{"formula": "Al5PAs2Sb2", "sg": "R3m", "xc": "revTPSS", "harmonic average of the effective mass of holes over crystal directions [m₀]": 0.252}
{"formula": "Sc2Nb2AuAg", "sg": "P-1", "case": "C2/m ordering", "xc": "revPBE", "near-Fermi-level density of states (DOS, window half-width ≈ 0.4 eV) [states/eV per atom]": 0.793}
{"formula": "epsilon-InSe", "sg": "P-6m2", "case": "-1% biaxial strain in the (0001) plane", "xc": "PET-OMAD-S+D3(BJ) (machine-learned potential)", "strain energy [meV atom⁻¹]": 1.376, "average in-plane normal stress (+ tensile, − compressive) [GPa]": -0.840}
{"formula": "KCo2In9", "sg": "P6/mmm", "case": "at 0.5 GPa", "xc": "r2SCAN meta-GGA", "calculated band gap [eV]": 0.00}
{"formula": "Si5CGe4", "sg": "R3m", "case": "ε_[1-100] = +2%, uniaxial", "xc": "DFT (PBEsol)", "calculated band gap [eV]": 0.00}
{"formula": "rock-salt LaSe", "sg": "Fm-3m", "case": "external pressure of 6 GPa", "xc": "rev-vdW-DF2", "cell volume per atom [Å3/atom]": 26.5, "experiment": "LaSe (Fm-3m) at ambient pressure: volume = 27.60 Å³/atom (diffraction)"}
{"formula": "rock-salt MgS", "sg": "Fm-3m", "xc": "CHGNet 0.3.0 (machine-learned potential)", "cell volume per atom [Å3/atom]": 17.9, "experiment": "volume = 17.61 Å³/atom (diffraction)"}
{"formula": "CdNiCl4", "sg": "I-4", "xc": "DFT (PBEsol)", "near-Fermi-level density of states (DOS, window half-width ≈ 0.2 eV) [states/eV per atom]": 0.843, "spin polarisation of the electronic states near the Fermi level [%]": -99.99, "largest single-site spin moment (m_max) [μB]": 1.412}
{"formula": "perovskite-type RbNbO3", "sg": "Amm2", "case": "+2.4% uniaxial strain along [001]", "xc": "DFT-LDA", "calculated smallest valence-to-conduction band gap at the same k-point [eV]": 3.182}
{"formula": "rock-salt CrN", "xc": "DFT (PBEsol)", "remark": "not the ground state", "near-Fermi-level density of states (DOS, window half-width ≈ 0.2 eV) [states/eV per atom]": 1.221, "mean carrier speed at the Fermi energy [10⁵ m/s]": 2.384, "spin polarisation of the electronic states near the Fermi level [%]": 59.90, "Voigt–Reuss–Hill shear modulus [GPa]": 93.01, "Young's modulus (Voigt–Reuss–Hill average) [GPa]": 243.1, "elastic tensor component C11 [GPa]": 438.2, "experiment": "Young's modulus = 400 GPa (298 K); CrN (Fm-3m): C11 = 540 GPa (film, X-ray diffraction strain analysis of a polycrystalline coating)"}
{"formula": "Ba3SiSe", "sg": "P3m1", "xc": "HSEsol", "calculated band gap [eV]": 0.81}
{"formula": "TaNbC2", "sg": "Imm2", "xc": "PET-OMAD-S (machine-learned potential)", "formation energy from the elements [eV atom⁻¹]": -0.26}
{"formula": "CaLi2", "sg": "I4/mmm", "xc": "LAK", "calculated band gap [eV]": 0.00}
{"formula": "Cs2MgNiF6", "sg": "P4/mmm", "xc": "PBE+U", "net magnetic moment μ [μB per atom]": 0.00}
{"formula": "Al2Mo", "sg": "Fm-3m", "xc": "DFT-LDA", "formation energy from the elements [eV atom⁻¹]": 0.48}
{"formula": "Mn2Fe5NiB4", "sg": "Pm", "xc": "PET-OMat-S (machine-learned potential)", "minimum optical phonon frequency ω_min at the Γ point (imaginary modes negative) [1/cm]": 114.4}
{"formula": "Hf3Zr4C2N5", "sg": "I4mm", "case": "+1.6% equibiaxial strain in (001), other strain components zero", "xc": "DFT (PBEsol)", "mean nearest-neighbor separation [Å]": 2.264, "shortest C nearest-neighbour distance [Å]": 2.216, "longest C bond length in the first coordination shell [Å]": 2.349}
{"formula": "VNbCN", "sg": "R3m", "case": "-2.4% biaxial strain in the (0001) plane", "xc": "MACE-MPA-0 (machine-learned potential)", "strain energy [meV atom⁻¹]": 14.66, "average in-plane normal stress (+ tensile, − compressive) [GPa]": -9.871}
{"formula": "ω-Hf", "xc": "DFT (PBE)", "remark": "without LO-TO splitting", "highest optical phonon frequency at Γ [1/cm]": 111}
{"formula": "B82 Ni2In", "case": "external pressure of 6 GPa", "xc": "r2SCAN meta-GGA", "a-axis length [Å]": 4.222, "cell length c [Å]": 5.120, "mass density [g/cm³]": 9.758, "mean nearest-neighbor separation [Å]": 2.478, "shortest Ni nearest-neighbour distance [Å]": 2.437, "longest Ni bond length in the first coordination shell [Å]": 2.753, "experiment": "Ni2In (B82, P63/mmc) at ambient pressure: a = 4.18, c = 5.13 Å"}
{"formula": "Ge4STeSe2", "sg": "Pm", "case": "-0.5% biaxial strain in the (001) plane", "xc": "SCAN", "calculated band gap [eV]": 0.78}
{"formula": "YAlO3", "sg": "R3m", "xc": "TPSS", "harmonic average of the effective mass of holes over crystal directions [m₀]": 0.753}
{"formula": "BaAl2ZrO6", "sg": "I-42m", "xc": "r2SCAN meta-GGA", "calculated smallest valence-to-conduction band gap at the same k-point [eV]": 3.419}
{"formula": "TiO2", "sg": "P3121", "xc": "AM05", "average electron effective mass [m₀]": 1.15, "experiment": "TiO2 (anatase, I41/amd): electron mass = 1 m_e (smallest effective mass, slightly oxygen-deficient)"}